DFT results

According to MS1, Pt2CoIn (P4/mmm) has a cell volume per atom of 15.3 A^3/atom.
At the PET-OMat-S (machine-learned potential) level, GaIn₃P₃Sb (Cm, No. 8) shows a cell volume per atom of 27.3 A^3/atom.
According to GGA-PBEsol, Cs₂KSbF₆ (Fm3̄m, No. 225) has a cell volume per atom of 21.1 A^3/atom.
According to PET-OMat-S (machine-learned potential), intermetallic Pt₅Al₃ (Cmmm, No. 65) has a cell volume per atom of 14.8 A^3/atom.
According to BLYP, V2MoCr (Fm-3m) (+1.5% uniaxial strain along [110]) has a cell volume per atom of 14.0 A^3/atom.
According to LDA, the lanthanum iron carbide LaFe₂C₂ (I4/mmm, No. 139) (+4.5% biaxial strain in the (001) plane) has a cell volume per atom of 12.5 A^3/atom.
When Bi3S3O2 (I4/mmm) is measured, the volume is 20.31 Å³/atom (diffraction). At the PET-OMAD-S+D3(BJ) (machine-learned potential) level, Bi₃S₃O₂ (I4/mmm, No. 139) shows a cell volume per atom of 19.6 A^3/atom.
According to PET-MAD-S 1.6 (machine-learned potential), intermetallic ZrPtGa (P6₃/mmc, No. 194) (-0.75% uniaxial strain along [11-20]) has a cell volume per atom of 17.2 A^3/atom.
At the HSE level, intermetallic Sc₂Mn₂Ni₃Rh (Fmmm, No. 69) (remark: doubtful: the cell isn't fully relaxed) shows a cell volume per atom of 14.8 A^3/atom.
At the r²SCAN+D3(BJ) level, Au2H2SeS (Cm) (remark: doubtful: it relaxed to a cell whose proportions differ from the given one's by over 8%) shows a cell volume per atom of 19.2 A^3/atom.
According to rev-vdW-DF2, Sr₂SCl₂ (P3̄m1, No. 164) has a cell volume per atom of 28.5 A^3/atom.
At the r²SCAN level, the potassium sodium gold sulfide KNaAu₂S₂ (Amm2, No. 38) shows a cell volume per atom of 25.6 A^3/atom.
According to rev-vdW-DF2, intermetallic CuGaSn (F4̄3m, No. 216) has a cell volume per atom of 19.5 A^3/atom.
According to HSE, the barium platinum oxide Ba₃PtO₄ (I4/mmm, No. 139) (-1% biaxial strain in the (001) plane) has a cell volume per atom of 17.9 A^3/atom.
At the r²SCAN level, intermetallic Pt₂AlGa (P4/mmm, No. 123) shows a cell volume per atom of 14.6 A^3/atom.
According to PET-OMat-S (machine-learned potential), the barium gold phosphide BaAuP (I4₁md, No. 109) has a cell volume per atom of 26.2 A^3/atom.
According to r²SCAN-L, Cs5HBr4 (C2/m) has a cell volume per atom of 44.9 A^3/atom.
At the PET-OMAD-S+D3(BJ) (machine-learned potential) level, Cs₄Sn₄BrCl₁₁ (Pm, No. 6) shows a cell volume per atom of 29.3 A^3/atom.
According to r²SCAN, Ta₆CN₅ (P3̄1m, No. 162) has a cell volume per atom of 10.7 A^3/atom.
According to GGA-PBEsol, GaAlB2P4 (Amm2) (-2% biaxial strain in the (001) plane) has a cell volume per atom of 15.2 A^3/atom.
According to GGA-PBEsol, the lithium titanium rhodium germanide LiTiRhGe (F4̄3m, No. 216) has a cell volume per atom of 13.4 A^3/atom.
Measurements on Mg3La (Fm-3m) find a volume of 26.16 Å³/atom (diffraction). According to PET-OMAD-S (machine-learned potential), intermetallic Mg₃La (Pm3̄m, No. 221) has a cell volume per atom of 27.5 A^3/atom.
As measured, BaSi2 (P-3m1) has a volume of 25.20 Å³/atom (diffraction). At the r²SCAN level, BaSi2 (P63mc) shows a cell volume per atom of 26.7 A^3/atom.
At the PBEsol+D3(BJ) level, the magnesium zinc oxide MgZnO₂ (P4/mmm, No. 123) (+0.5% uniaxial strain along [110]) shows a cell volume per atom of 9.4 A^3/atom.